Computed values

With vdW-DF-C09, we obtain for cubic SrRuO3 in Pm-3m a mean atomic volume of 12.1 Å3/atom. Measurements on SrRuO3 (Pnma) find a volume of 12.08 Å³/atom (diffraction).

Calculations on MgCuPCl in Pmm2 (+1.5% uniaxial strain along [100]) with PW91 yield a mean atomic volume of 23.0 Å3/atom.

Calculations on Zr4C3N in R-3m (-2.25% biaxial strain in the (0001) plane) with PBE+rVV10L yield a mean atomic volume of 12.4 Å3/atom.

With MACE-MPA-0 (machine-learned potential), we obtain for Cd6MgO7 in C2/m a mean atomic volume of 13.1 Å3/atom.

With DFT-PBEsol, we obtain for Ti4WC5 in R-3m (-2.25% biaxial strain parallel to (0001)) a mean atomic volume of 9.7 Å3/atom.

Calculations on ordered Cd0.5Hg0.5S0.5Se0.5 in Pmm2 with DFT-PBE yield a mean atomic volume of 28.3 Å3/atom.

With DFT-PBE, we obtain for Os4Al13 in C2/m (+1.5% axial strain in the [100] direction) a mean atomic volume of 15.7 Å3/atom.

Calculations on Nb2TaN3 in Cm (-0.8% biaxial strain parallel to (001)) with DFT (r2SCAN) yield a mean atomic volume of 10.7 Å3/atom.

With r2SCAN+D3(BJ), we obtain for ordered Cd0.5Zn0.5ClBr in Cm (+1% biaxial strain parallel to (100)) a mean atomic volume of 25.3 Å3/atom.

Calculations on La2PtZnGe2 in P-6m2 with DFT-PBE yield a mean atomic volume of 23.7 Å3/atom.

With DFT-PBE, we obtain for Ni2PtMn in Pmmm a mean atomic volume of 12.8 Å3/atom.

With DFT-PBE, we obtain for spinel Sn3N4 in Fd-3m a mean atomic volume of 13.6 Å3/atom.